Computed values

orthorhombic Ru2SnSe4 (#62) by r2SCAN+rVV10 → calculated band gap Eg 0.38 eV
CuCd4O(OH)3Cl4 (P3m1) by DFT-HSE06 → calculated band gap Eg 1.85 eV
orthorhombic Zn2PN3 (#44) by DFT-HSE06 → calculated band gap Eg 2.96 eV; vs lab value: Zn2PN3 (Cmc21): band gap 3.8 eV (powder, 295 K, diffuse reflectance)
monoclinic ZrSc2O5 (#15) by DFT-r2SCAN → calculated band gap Eg 4.02 eV